Computed values

3R-MoSe2 (R3m) by DFT-LDA -> calculated band gap 0.81 eV [observed: MoSe2 (3-layer polytype, R3m): optical gap 1.51 eV (nanostructure, 2 layers, photoluminescence)]
ordered CsCl₀.₅Br₀.₅ (R3̄m, No. 166), (101̄0) slab, film 5.9 angstroms in thickness by DFT (PBEsol) -> calculated band gap 3.96 eV
K₂As₂SnS₆ (P3̄, No. 147) by GW (G0W0@PBE) -> calculated band gap 2.31 eV [observed: optical gap 1.89 eV (at an unstated temperature, by diffuse reflectance, on a powder)]
Al₃Ga₃As₂PSb₃ (P31m, No. 157) by HSE06@PBE -> calculated band gap 0.73 eV
WN (P63mc), (10-10) surface, 5.1 Å film by DFT (r2SCAN) -> calculated band gap 0.00 eV
alpha-HgNa, (001) slab, film 5.3 angstroms in thickness by DFT (PBEsol) -> calculated band gap 0.00 eV
NiPdGe (Amm2, No. 38), (010) slab, film 16.6 angstroms in thickness by DFT (r2SCAN) -> calculated band gap 0.00 eV
ordered Ge₀.₅Si₀.₅O₂ (I4₁md, No. 109), (110) slab, film 8.6 angstroms in thickness by HSE06@PBE -> calculated band gap 4.87 eV
WCu₂P₂Cl₂ (Fmm2, No. 42) by PBE0 -> calculated band gap 1.65 eV
TaWMoS6 (Cm), sheet, 1 layer by rVV10 -> calculated band gap 0.00 eV
antimony telluride (R3̄m, No. 166), nanosheet, 2 ML by PBE+D3 -> calculated band gap 0.37 eV [observed: bulk Sb2Te3 (tetradymite, R-3m): band gap 0.3 eV (298 K)]
SnSiC2 (P-6m2) by rVV10 -> calculated band gap 0.60 eV
Al₈YTb (Imm2, No. 44) by DFT (r2SCAN) -> calculated band gap 0.00 eV
gamma-TiAl (P4/mmm), (110) surface, 14.0 Å film by WC -> calculated band gap 0.00 eV [observed: bulk TiAl (phase not stated): band gap 0 eV (metallic, no gap)]
AlGa₂As₂N (Pm, No. 6) by PW91 -> calculated band gap 0.00 eV
ordered W₀.₅Mo₀.₅Te₂ (Pmn2₁, No. 31), nanosheet, 2 ML by DFT (r2SCAN) -> calculated band gap 0.00 eV
C40 chromium disilicide by PW91 -> calculated band gap 0.35 eV [observed: band gap 0.35 eV]
Sb4SSe3Te2 (Cm), sheet, 1 layer by rev-vdW-DF2 -> calculated band gap 0.76 eV
Sn₃AlLi₄Sr₄ (P3m1, No. 156) by LAK -> calculated band gap 0.00 eV
tetragonal stannous fluoride by hybrid DFT (HSE06) -> calculated band gap 4.12 eV
ReMo₃S₄Te₄ (Pm, No. 6) by DFT (PBEsol) -> calculated band gap 0.00 eV
Sn₂SiGeO₈ (P1, No. 1) by DFT (PBE) -> calculated band gap 2.61 eV
Mo₂ZrN₃ (Cmc2₁, No. 36), (010) slab, film 15.0 angstroms in thickness by DFT (PBEsol) -> calculated band gap 0.00 eV
Ba2PtAuAs2 (Amm2) by DFT (PBEsol) -> calculated band gap 0.00 eV
RhPd (P4/mmm), (110) surface, 9.6 Å film by DFT (PBEsol) -> calculated band gap 0.00 eV
SnNiO₂Cl₂ (Pmm2, No. 25), nanosheet, 1-layer-thick film by rev-vdW-DF2 -> calculated band gap 0.00 eV
CaHF (F-43m), (110) surface, 7.6 Å film by DFT (PBEsol) -> calculated band gap 3.99 eV
2H-AuAlO2 (P63/mmc) by DFT (PBE) -> calculated band gap 0.57 eV
HgCdSSe (P3m1, No. 156) by WC -> calculated band gap 0.00 eV
AlIn₂As₂Sb (Imm2, No. 44), (010) slab, film 6.4 angstroms in thickness by DFT-LDA -> calculated band gap 0.00 eV
ordered InTe₀.₅Se₀.₅ (R3m, No. 160), nanosheet, 1-layer-thick film by r2SCAN+rVV10 -> calculated band gap 1.53 eV
orthorhombic nickel germanide, (010) slab, film 7.0 angstroms in thickness by DFT (PBE) -> calculated band gap 0.00 eV